[r2SCAN] kesterite-type ZnCu₂GeSe₄: volume = 22 Å³/atom [lab value: ZnCu2GeSe4 (I-42m): volume = 21.73 Å³/atom (diffraction)]